First-principles data

compound	symmetry	system	theory	result	expt.
Sc$_{11}$Nb$_{3}$O$_{24}$	P1	-	r2SCAN meta-GGA	E$_{form}$ -3.61 eV atom⁻¹	-
WBO3	P63/m	-	r2SCAN+U	mass density 6.82 g/cm^3; signed distance to the hull of all other phases (positive above) 163 meV/atom	-
AgScO$_{2}$	R$\bar{3}$m	-	r2SCAN meta-GGA	calculated energy gap 1.76 eV	optical gap = 3.8 eV (powder, diffuse reflectance)
(100) LiMgIn$_{3}$As$_{4}$ surface	P$\bar{4}$m2	-	r2SCAN+rVV10	surface energy σ 0.74 J m⁻²	-
MgZr3N4	Pm-3m	-	GGA-PBEsol	E$_{form}$ -1.75 eV atom⁻¹	-
NbPO2N2	I41md	temperature: 300	r2SCAN meta-GGA	κ$_{L}$,c(300 K) from DFT (r2SCAN) + phonon BTE 23.29 W/mK	-
ordered Ge$_{0.75}$Si$_{0.25}$O$_{2}$	Pmmm	-	r2SCAN meta-GGA	bulk modulus B$_{0}$ 267 GPa	-
Ta2WRe	P4/nmm	-	G0W0@r2SCAN	hot-electron inelastic mean free path at 5 eV calculated with G0W0 1.3 nm; G0W0 hole lifetime at 2 eV 13.3 fs; hole λ$_{inel}$ (2 eV, G₀W₀) 5.1 nm	-
(10$\bar{1}$7) layered lithium cobaltate surface	R$\bar{3}$m	no spin	r2SCAN+U	surface energy σ 1.48 J m⁻²	-
(103) MoTc$_{2}$Si surface	P4/mmm	-	GGA-PBEsol	vacuum work function 4.60 eV	-
ordered Hf$_{0.875}$Zr$_{0.125}$O$_{2}$	P1	-	HSE06 hybrid DFT	calculated energy gap 5.93 eV	-
ZnGa$_{4}$Se$_{5}$	P$\bar{3}$m1	-	r2SCAN meta-GGA	bulk modulus B$_{0}$ 23 GPa	-